Experimentally, Li2Se (Fm-3m) has a volume of 18.05 Å³/atom (diffraction). Calculations on antifluorite Li2Se (Fm-3m) with SevenNet-l3i5 (machine-learned potential) yield a cell volume per atom of 18.6 Å³ per atom.
Measurements on Pb (Fm-3m) find a volume of 30.32 Å³/atom (diffraction). Calculations on Pb (Fm-3m) with GGA-PBE yield a cell volume per atom of 32.2 Å³ per atom.
With PET-OMat-S (machine-learned potential), we obtain for monoclinic As3Mo4P (#5) (-1% (100) biaxial strain) a cell volume per atom of 15.7 Å³ per atom.
When unstrained Ge3Ru2 (P-4c2) is measured, the volume is 14.76 Å³/atom (diffraction). With r²SCAN, we obtain for high-temperature Ge3Ru2 (+0.75% (001) biaxial strain) a cell volume per atom of 15.4 Å³ per atom.
Calculations on Al4Te2SeS (P3m1) with PET-OMAD-S+D3(BJ) (machine-learned potential) yield a cell volume per atom of 25.2 Å³ per atom.
Calculations on orthorhombic MoO12W3 (#25) with GGA-PBE yield a cell volume per atom of 14.4 Å³ per atom.
When Si (Fd-3m) is measured, the volume is 20.02 Å³/atom (diffraction). With GFN1-xTB (tight binding), we obtain for R8 silicon (#148) a cell volume per atom of 19.9 Å³ per atom.
Calculations on tetragonal FLiNb4O5 (#123) with GGA-PBEsol yield a cell volume per atom of 12.6 Å³ per atom.
With r²SCAN, we obtain for orthorhombic Mg2PbSeTe2 (#44) a cell volume per atom of 35.4 Å³ per atom.
Calculations on hexagonal GeSi (#186) (P63mc before relaxation) with Tersoff (force field) yield a cell volume per atom of 21.3 Å³ per atom.
With GGA-PBE, we obtain for monoclinic Ga3GdO6 (#8) (+3.6% (001) biaxial strain) a cell volume per atom of 13.3 Å³ per atom.
Calculations on Cd3Se2S (Imm2) with Stillinger-Weber (force field) yield a cell volume per atom of 26.7 Å³ per atom.
With MACE-MPA-0 (machine-learned potential), we obtain for tetragonal Ba2O5Sn2Te (#97) (P = 2 GPa) a cell volume per atom of 18.4 Å³ per atom.
With rev-vdW-DF2, we obtain for GeSiCSn (P3m1) a cell volume per atom of 18.5 Å³ per atom.
With GGA-PBE, we obtain for hexagonal C2SiTi (#186) a cell volume per atom of 11.8 Å³ per atom.
With LDA, we obtain for orthorhombic HfSi2Ti (#65) a cell volume per atom of 15.3 Å³ per atom.